DFT results

IrZr [P4/mmm, No. 123] / DFT (LDA) / elastic constant C13 213.6 GPa / elastic constant C33 329.5 GPa / elastic constant C44 62.29 GPa / VRH Poisson's ratio 0.396 / longitudinal acoustic velocity (polycrystalline average) 4.637 km s⁻¹ / vt (polycrystal) 1.925 km s⁻¹
Na2CuSbS4 [Pmm2] / BEEF-vdW / total magnetic moment per atom 0.12 μ_B/atom
RbCu2Zn2As3 [P-4m2] / PET-OMat-S (machine-learned potential) / formation energy from the elements -0.17 eV/atom
half-Heusler BiNiY / WC (remark: without LO-TO splitting) / maximum zone-center phonon frequency (no LO-TO splitting) 186 cm-1
Tb2O2Te [I4/mmm] / DFT (PBEsol) / atomic volume 18.8 Å³/atom; vs observed: volume = 19.32 Å³/atom (diffraction)
MAX-phase GaMo₂C, -0.8% strain applied along the [0001] axis / PBEsol+DMFT / calculated band-gap energy 0.00 eV; vs observed: unstrained GaMo2C (P63/mmc): band gap = 0 eV (a metal, no gap)
ordered SrIn₀.₇₅Al₀.₂₅ [Pmm2, No. 25] / DFT (r2SCAN) / atomic volume 34.8 Å³/atom
YSiGe [P6₃/mmc, No. 194] / RPA@r2SCAN / formation energy from the elements -0.47 eV/atom
ZnSeO₄ [I4₁/a, No. 88] / vdW-DF3-opt2 (remark: doubtful) / harmonic mean of the directional hole effective masses 2.458 m_e
Ta₄SrO₁₁ [P6₃22, No. 182], +1% strain applied along the [1-100] axis / hybrid DFT (HSE06) / calculated smallest valence-to-conduction band gap at the same k-point 5.248 eV
CdCuAgSiSe₄ [I-4, No. 82] / vdW-DF3-opt1 / atomic volume 23.6 Å³/atom
Zr6SiP2 [P-62m] / hybrid DFT (HSE06) / formation energy from the elements -1.08 eV/atom
Ga₂ZnS₄ [P-3m1, No. 164], at a pressure of 8 GPa / SOGGA11-X / calculated smallest valence-to-conduction band gap at the same k-point 3.963 eV
Pb4Bi4Se5Te5 [Pm] / r2SCAN+rVV10 / minimum first-shell distance around Bi 2.858 Å / longest Bi bond length in the first coordination shell 3.288 Å
ordered InSb₀.₂As₀.₈ [I4/mmm, No. 139] / r2SCAN-L / atomic volume 24.3 Å³/atom
Os₂BC₃ [Fmm2, No. 42] / HSE12s / atomic volume 9.6 Å³/atom
infinite-layer SrCuO2 [P4/mmm], at 4 GPa / optB88-vdW / atomic volume 13.0 Å³/atom
VSi₇C₈ [P3m1, No. 156] / DFT (r2SCAN) / formation energy from the elements -0.28 eV/atom
MnFe [Pmma, No. 51] / BEEF-vdW (remark: doubtful) / atomic volume 10.5 Å³/atom
AlAgCuTa [F-43m, No. 216] / DFT (PBEsol) / atomic volume 15.2 Å³/atom
CaPdSn4 [Cmcm] / PET-OMat-S (machine-learned potential) / K0 53 GPa
zeta-Zn₁₃Fe / MACE-MPA-0 (machine-learned potential) / atomic volume 14.5 Å³/atom; vs observed: volume = 14.66 Å³/atom (293 K, diffraction)
VGaO₄ [Cmcm, No. 63] / DFT (r2SCAN) / harmonic mean of the directional hole effective masses 1.798 m_e
Mg₂HgS₃ [P3m1, No. 156] / DFT (LDA) / harmonic mean of the directional hole effective masses 0.365 m_e